crystal & space group & system & lab value & method & remark & result \\
\hline
AuSeCl & P-1 & - & - & optPBE-vdW & - & m_e* 0.32 mₑ \\
SrHOBr & P6_3mc & - & - & GGA-PBEsol & - & incompressibility 37 GPa \\
Sr2HfO4 & Pbam & - & - & PET-OMat-S (machine-learned potential) & - & cell volume per atom 15.1 Å³/atom \\
KRb3Br3ClF4 & Amm2 & - & - & LDA & - & m_e* 1.02 mₑ \\
Cs2PbClI3Br2 & Fmm2 & - & - & PET-OMat-S (machine-learned potential) & - & cell volume per atom 44.2 Å³/atom \\
Rb6Au4BrCl & I4/mmm & - & - & r²SCAN & - & m_h* (harmonic average over directions) 0.332 mₑ \\
CdZn4S4Te & R3m & - & - & GGA-PBEsol & - & heat of formation -0.65 eV per atom \\
Hg3ZnSTe3 & R3m & - & - & LDA & - & heat of formation -0.24 eV per atom \\
HgIn4P4S & R3m & - & - & HSE06 & - & computed electronic band gap 1.16 eV \\
Cu2Ga2SeTe3 & C2 & - & - & PBEsol+D3(BJ) & - & computed electronic band gap 0.23 eV \\
Sc2SbAsO6 & R3m & - & - & GGA-PBEsol & - & incompressibility 88 GPa \\
GeS2 & Ibam & - & GeS2 (I-42d): volume = 22.88 Å³/atom (diffraction) & HISS & doubtful: it relaxed to a cell whose proportions differ from the given one's by over 8% & cell volume per atom 31.9 Å³/atom \\
vacancy-ordered double perovskite Rb2SnBr6 & Fm-3m & - & - & r²SCAN & - & cell volume per atom 34.5 Å³/atom \\
PdSn4 & Ccce & - & - & GGA-PBEsol & - & lowest Γ-point phonon frequency excluding acoustic modes (imaginary reported as negative) 43.51 1/cm \\
Y2In & P6_3/mmc & uniaxial strain ∥ [1-100]: -1.2% & - & PET-OMat-S (machine-learned potential) & - & E(ε) − E(0) 0.736 meV atom⁻¹; axial stress under uniaxial loading (tensile positive) -0.717 GPa \\
Cu2Al2TeSeS2 & P1 & - & - & r²SCAN & - & cell volume per atom 21.2 Å³/atom \\
Sn7Se2Te5 & C2/m & constrained to the Pb7Se2Te5 lattice & - & HSE06 & - & computed direct band gap 0.259 eV \\
ScCu5 & F-43m & - & - & SCAN+rVV10 & - & near-Fermi-level density of states (DOS, window half-width ≈ 0.2 eV) 0.584 states/eV per atom \\
ordered Sc0.5Al0.5N & I4_1/amd & -1.5% (110) biaxial strain & - & mBEEF & - & cell volume per atom 9.8 Å³/atom \\
Ca4In & I4/m & - & - & HSE06 & - & computed electronic band gap 0.00 eV \\
Hf3ZrSe5Te3 & P3m1 & - & - & MN15-L & - & computed electronic band gap 0.00 eV \\
Ti2Zn3Ga & Pmm2 & - & - & optB88-vdW & doubtful: it includes the strain energy of another functional's geometry & heat of formation -0.25 eV per atom \\
NbRuIrMo & Pmmm & - & - & r²SCAN & - & heat of formation -0.26 eV per atom \\
Mg3PtGa3Ge2 & P-62m & - & - & r2SCAN-L & - & near-Fermi-level density of states (DOS, window half-width ≈ 0.2 eV) 0.170 states/eV per atom \\